Simulation summary

Within r2SCAN, layered Li2MnO3 (space group #12) is found to have a largest local spin magnetic moment μ_spin of 2.729 μB. When it is measured, the ordered moment is 2.29 μB (for Mn, roughly, at 10 K, by neutron diffraction, on a single crystal).
trigonal CrCuSeTe (space group #156) (-0.8% uniaxial strain along [0001]) was studied in PBEsol (remark: doubtful), where its average Poisson strain equals 0.322 %.